DFT results

Compound; Space group; Case; lab value; Method; Remark; Result
LiPdGa2; Fm-3m; +2.4% biaxial strain in the (001) plane, other dimensions held; -; PET-MAD-S 1.6 (machine-learned potential); without LO-TO splitting; top optical phonon 333 cm⁻¹
ZnNiPCl; I-4m2; -; -; MACE-MPA-0 (machine-learned potential); -; energy of formation -0.2 eV per atom
rhombohedral AgBiSe2; -; +0.8% biaxial strain in the (10-10) plane; -; PET-OMat-S (machine-learned potential); -; "energy relative to the unstrained cell 0.701 meV/atom; mean in-plane stress, positive in tension 0.558 GPa"
Ga8Te3Se3S2; Pm; +4.5% shear strain between [100] and [010]; -; PBE+D3(BJ); -; mean electron mass 0.14 electron masses
In4ClI3; P3m1; -; -; LDA; -; energy of formation -0.7 eV per atom
TaSbO5; Pm; -; -; PET-OMAD-S (machine-learned potential); -; "shear modulus (Hill average) 64.26 GPa; Young's modulus (Hill average) 172.5 GPa; Poisson's ratio (Hill average) 0.342; longitudinal speed of sound in a polycrystal 6.385 km/s; transverse speed of sound in a polycrystal 3.126 km/s; elastic Debye temperature 435.7 K"
Li2AgSb; Cmcm; +2.4% biaxial strain in the (001) plane, other dimensions held; -; PBE; -; lowest optical phonon at the zone centre (negative if imaginary) 25.30 cm⁻¹
Rb5Cl3Br2; Immm; -0.5% biaxial strain in the (001) plane; -; PBEsol; -; volume 37 Å³ per atom
Cd4Zn2SSe5; P3m1; -; -; MACE-MPA-0 (machine-learned potential); -; volume 27 Å³ per atom
HfTiO4; Pmn21; +3% uniaxial strain along [010]; -; CHGNet 0.3.0 (machine-learned potential); -; volume 18 Å³ per atom
Cd2Zn2S3Se; P3m1; +0.5% biaxial strain in the (0001) plane; -; PBEsol; -; "lattice constant a 4.003 Å; lattice constant c 26.28 Å; density 4.833 g/cm³; mean distance to the nearest neighbour 2.403 Å; shortest distance from S to its first shell of neighbours 2.308 Å; longest distance from S to its first shell of neighbours 2.506 Å"
VW3CN3; Cm; -; -; PBEsol; -; theoretical band gap 0.0 eV
LaFeO3; R-3c; no spin; LaFeO3 (orthorhombic perovskite, Pbnm, Pnma): density = 6.705 g/cm³ (powder, XRD Rietveld refinement); PBEsol; -; "lattice constant a 5.400 Å; lattice constant c 12.87 Å; density 7.441 g/cm³; mean distance to the nearest neighbour 2.012 Å"
rock-salt LiCl; Fm-3m; -; Poisson's ratio = 0.217 (rock salt, 300 K, Hill average of single-crystal constants, ultrasonic pulse), longitudinal speed of sound = 5.26 km/s (298 K), transverse speed of sound = 3.052 km/s (rock salt, 295 K, Hill average of single-crystal constants, ultrasonic pulse), Debye temperature = 429 K (from elastic constants, ultrasonic elastic constants at low temperature); PBEsol+SOC; -; "Poisson's ratio (Hill average) 0.227; longitudinal speed of sound in a polycrystal 5.555 km/s; transverse speed of sound in a polycrystal 3.302 km/s; elastic Debye temperature 429.5 K"
TaMoN2; P-6m2; -; -; PBEsol; -; "density of states within about 0.2 eV of the Fermi level 0.457 states/eV per atom; mean Fermi velocity 4.756 10⁵ m/s"
Ta3NbO10; Amm2; at 1.5 GPa; -; PBE0@PBE; -; theoretical band gap 5.4 eV